First-principles data

formula; symmetry; system; method; remark; result; experiment
orthorhombic InNbZr2H6; Amm2, orthorhombic; pressure: 1.5 GPa; optB88-vdW; -; DOS within ~0.2 eV of EF 0.422 states/eV per atom; -
hexagonal Si3P4; P63/m, hexagonal; pressure: 3 GPa; DFT (PBE); -; mean atomic volume 21.1 A^3/atom; -
orthorhombic CoNiSi2; Pmn21, orthorhombic; -; DFT (PBEsol); -; "a-axis length 3.135 Å; cell parameter along the b axis 5.169 Å; cell parameter along the c axis 5.726 Å; ρ 6.222 g/cc; average nearest-neighbor distance ⟨dNN⟩ 2.256 Å"; -
trigonal Ge5C3; P3m1, trigonal; -; GFN1-xTB (tight binding); doubtful: this method may have relaxed the cell to another structure than the given one; lowest ω_opt(Γ) (< 0 if imaginary) -569.4 cm⁻¹; -
orthorhombic Ti2ZrO6; Immm, orthorhombic; -; r2SCAN meta-GGA; -; "ρ 5.305 g/cc; average nearest-neighbor distance ⟨dNN⟩ 2.078 Å; a-axis length 3.504 Å; cell parameter along the b axis 4.905 Å; cell parameter along the c axis 10.30 Å; avg. NN distance at the Ti site (8 neighbors) 2.102 Å"; Ti2ZrO6 (srilankite, Pbcn): density = 4.77 g/cm³
CrBr3; R-3; -1.5% biaxial strain in the (0001) plane, other dimensions held; rev-vdW-DF2; -; "hole eff. mass (directional harmonic avg.) 2.817 m_e; largest on-site spin moment 2.893 μ_B; E(ε) − E(0) 3.137 meV per atom; average in-plane stress (tensile positive) -1.229 GPa"; unstrained CrBr3 (rhombohedral BiI3 type, R-3): ordered moment = 2.83 μB (for Cr, polarized neutron diffraction)
trigonal CaZn2Sb2; P-3m1, trigonal; pressure: 1.5 GPa; DFT (PBE); -; DOS within ~0.2 eV of EF 0.041 states/eV per atom; -
monoclinic Pt3NiGeSi3; Pm, monoclinic; -; MACE-MPA-0 (machine-learned potential); -; bulk elastic modulus 166 GPa; -
tetragonal Fe2Co3Cu3; P4mm, tetragonal; under biaxial strain of +2.4% in the (001) plane; DFT (PBE); -; "a-axis length 3.712 Å; cell parameter along the c axis 6.787 Å; ρ 8.509 g/cc; average nearest-neighbor distance ⟨dNN⟩ 2.467 Å; shortest Cu–neighbor distance in the first coordination shell 2.516 Å; longest Cu–X distance (X = first-shell neighbor) 2.628 Å"; -
MgZn3O4; P3m1; -1.2% biaxial strain in the (0001) plane; DFT (PBE); doubtful; "one-third of the trace of the high-frequency dielectric tensor 4.370; mean long-wavelength refractive index 2.090"; -
tetragonal MgSnGe2O4; I4mm, tetragonal; pressure: 1 GPa; DFT-LDA; -; mean atomic volume 14.5 A^3/atom; -
cubic perovskite CsCaBr3; -; -; r2SCAN meta-GGA; -; theoretical energy band gap 5.19 eV; -
Sn4Ge9C3; P3m1; -; PET-OMAD-S (machine-learned potential); -; mean atomic volume 20.8 A^3/atom; -
6H-PbI2; P3m1, trigonal; -; HSE03; -; theoretical energy band gap 2.77 eV; PbI2 (phase not stated): band gap = 2.5 eV (bulk)
wurtzite BeO; P63mc; +1.6% uniaxial strain along [0001], other dimensions held; DFT (PBEsol); -; theoretical energy band gap 7.29 eV; unstrained BeO (wurtzite, P63mc): band gap = 10.6 eV
monoclinic Sr2CoSbO6; C2/m, monoclinic; -; PBE+U; -; "a-axis length 9.615 Å; cell parameter along the b axis 5.720 Å; cell parameter along the c axis 5.763 Å; cell angle beta (conventional cell) 126.2 degrees"; -
tetragonal Ta3VO10; P-4, tetragonal; -; DFT (PBEsol); -; formation energy from the elements -2.73 eV atom⁻¹; -
rutile MnF2; P42/mnm, tetragonal; under biaxial strain of +3.6% in the (001) plane, other dimensions fixed; SCAN; not the ground state; largest on-site spin moment 4.543 μ_B; unstrained MnF2 (rutile, P42/mnm): ordered moment = 4.98 μB (for Mn, extrapolated to 0 K)
rhombohedral Na2MgC2O6; R-3, rhombohedral; pressure: 2.5 GPa; HSE06+D3(BJ)-ATM; -; theoretical energy band gap 6.51 eV; -
YScGaN3; Imm2; -; DFT (PBEsol); -; electron effective mass m* 0.33 m_e; -
orthorhombic AuAg2In3; Amm2, orthorhombic; -; DFT-LDA; -; mean atomic volume 19.3 A^3/atom; -
monoclinic AsGaSe2Te; Cm, monoclinic; -; r2SCAN meta-GGA; -; theoretical energy band gap 0.00 eV; -
hexagonal AuCuSn2; P-6m2, hexagonal; -; RPBE; -; DOS within ~0.2 eV of EF 0.355 states/eV per atom; -
orthorhombic Ti2S3O; Amm2, orthorhombic; uniaxial [010] strain of +1.6%, laterally clamped; r2SCAN meta-GGA; -; Fermi-level density of states 0.064 states/eV per atom; -
TiTaAl2; Amm2; -; DFT (PBEsol); -; longest Al–X distance (X = first-shell neighbor) 2.883 Å; -
trigonal ZrSi4C3Ge2; P3m1, trigonal; -; DFT (PBEsol); -; mean atomic volume 14.1 A^3/atom; -
In2TeSe; -; two-dimensional (2D) nanosheet, +1% equibiaxial in-plane strain; DFT (PBE); without LO-TO splitting; highest-frequency Γ mode without LO–TO splitting 198 cm⁻¹; -
In6AlAs4Sb3; Imm2; -0.5% biaxial strain in the (001) plane; SevenNet-l3i5+D3(BJ) (machine-learned potential); -; mean atomic volume 30.3 A^3/atom; -
anhydrite (CaSO4); Cmcm; +0.8% uniaxial strain along [100]; HSE06@PBE; -; theoretical minimum vertical band gap 8.603 eV; -
cubic NiSiAs; F-43m, cubic; -; r2SCAN meta-GGA; -; "DOS within ~0.2 eV of EF 0.528 states/eV per atom; average band velocity magnitude at EF 6.260 10⁵ m/s"; -
Na5PF2; P4/mmm; at 12 GPa; r2SCAN+D3(BJ); -; DOS within ~0.2 eV of EF 0.085 states/eV per atom; -
RuNi3Ge2Si2; Pm; -; TPSS; doubtful: it includes the strain energy of another functional's geometry; formation energy from the elements -0.40 eV atom⁻¹; -